DFT results

Compound, Symmetry, Case, Functional, Result, measured
FeRhIr, Cmmm, -, DFT (r2SCAN), calculated VBM–CBM gap 0.00 eV, -
rhombohedral Cl2 Eu9 O8, "R-3m, rhombohedral", -, DFT-PBE, formation energy from the elements -2.68 eV atom⁻¹, -
cubic F6 Mo1 Na1 Tl2, "Fm-3m, cubic", -, DFT-PBE, formation energy from the elements -2.21 eV atom⁻¹, -
CuAlPN3, Cc, -, r2SCANh, magnetization M 0.00 μB per atom, -
orthorhombic K2 Mn1 Se2, "Ibam, orthorhombic", -, hybrid DFT (HSE06), cell volume per atom 30.8 Å³/atom, volume 30.44 Å³/atom (diffraction)
cubic Bi1 K1 Li2, "Fm-3m, cubic", -, r2SCAN+rVV10, density 4.48 g/cm^3; ΔE vs. competing phases 47 meV per atom; atomisation energy per atom 2.23 eV atom⁻¹, -
orthorhombic bismuth ferrite, "Ima2, orthorhombic", -, r2SCAN+U, maximum local moment m_max 3.89 μ_B; net magnetization 0.00 T; energy of the lowest non-ferromagnetic order relative to the ferromagnetic state -208 meV per magnetic atom, "BiFeO3 (perovskite, R3c): ordered moment 3.7 μB (for Fe, neutron diffraction); BiFeO3 (rhombohedral R3c): saturation magnetisation 0.0149 T (film, 298 K, weak ferromagnetism, maximum field 30 kOe, substrate contribution subtracted, magnetic hysteresis loop)"
hexagonal Cd1 Zr5, "P-62m, hexagonal", -, DFT (r2SCAN), magnetization M 0.00 μB per atom, -
tetragonal B1 Cs1 Li2 P2, "I4/mmm, tetragonal", -, DFT (r2SCAN), formation energy from the elements -0.60 eV atom⁻¹, -
GdGa2, P6/mmm, -, DFT-PBE, cell volume per atom 21.7 Å³/atom, volume 21.30 Å³/atom (diffraction)
rhombohedral La2 O6 Sc1 Y1, "R3, rhombohedral", -, hybrid DFT (HSE06), calculated direct band gap 6.04 eV, -
orthorhombic Cl5 Mn1 W1, "C2221, orthorhombic", -, r2SCAN+U, formation energy from the elements -1.23 eV atom⁻¹, -
alpha-germanium selenide, "Pnma, orthorhombic", -, r2SCAN+rVV10, formation energy from the elements -0.21 eV atom⁻¹, formation enthalpy -50.3 kJ/mol (298.15 K)
orthorhombic Ni3 O6 Sr1, "Cmcm, orthorhombic", element: Ni, "a learned potential, harmonic, on a structure that the potential relaxed and DFT didn't", "lowest Γ-point optical phonon frequency from a machine-learned potential (negative if imaginary) 50 cm⁻¹; MLIP highest zone-center phonon frequency without the non-analytical correction 672 cm⁻¹; phonon ω_min over cell-doubling q (ML potential, < 0 if imaginary) 33 cm⁻¹; wavenumber of the largest imaginary mode from a machine-learned force field (written as negative, 0 if absent) 0 cm⁻¹; upper limit of the phonon spectrum predicted by an ML potential 672 cm⁻¹; mean phonon frequency ⟨ω⟩ (MLIP) 401 cm⁻¹", -
monoclinic lithium metaborate, "P2/c, monoclinic", -, hybrid DFT (HSE06), calculated direct band gap 7.48 eV, LiBO2 (P21/c): optical gap 7.56 eV (vacuum-UV transmission cutoff)
hexagonal Ag4 Cl1 Cs3 Te3, "P-6m2, hexagonal", -, DFT (r2SCAN), density 4.74 g/cm^3; atomisation energy per atom 2.72 eV atom⁻¹, -
tetragonal Pb1 Pt8, "I4/mmm, tetragonal", -, DFT (r2SCAN), density 20.31 g/cm^3; ΔE vs. competing phases 55 meV per atom; atomisation energy per atom 5.38 eV atom⁻¹; Fermi-level density of states 1.07 per eV per atom, -
tetragonal ordered Ba1.5Sr0.5TiReO6, "I-42d, tetragonal", -, DFT (r2SCAN), density 7.53 g/cm^3; atomisation energy per atom 6.20 eV atom⁻¹, -
orthorhombic Ag1 Al2 I7, "Fdd2, orthorhombic", no spin, DFT-PBE, cell volume per atom 74.6 Å³/atom, -
rhombohedral bismuth indate, "R-3, rhombohedral", -, r2SCAN+rVV10, density 7.93 g/cm^3; ΔE vs. competing phases 79 meV per atom; atomisation energy per atom 4.30 eV atom⁻¹, -
triclinic Br4 Cl2 Pt1 Sn1, "P1, triclinic", -, rev-vdW-DF2, cell volume per atom 29.3 Å³/atom, -
monoclinic Ba1 S2 Sn1, "Cc, monoclinic", -, r2SCAN+rVV10, density 4.51 g/cm^3; ΔE vs. competing phases 16 meV per atom; atomisation energy per atom 4.48 eV atom⁻¹, Ba1 S2 Sn1 (orthorhombic): density 4.586 g/cm³ (experimental)
monoclinic lithium manganese(III) oxide, "P21/c, monoclinic", -, r2SCAN+U, calculated direct band gap 1.73 eV, -
cubic barium hexafluorohafnate, "Fm-3m, cubic", -, PBE0, magnetization M 0.00 μB per atom, -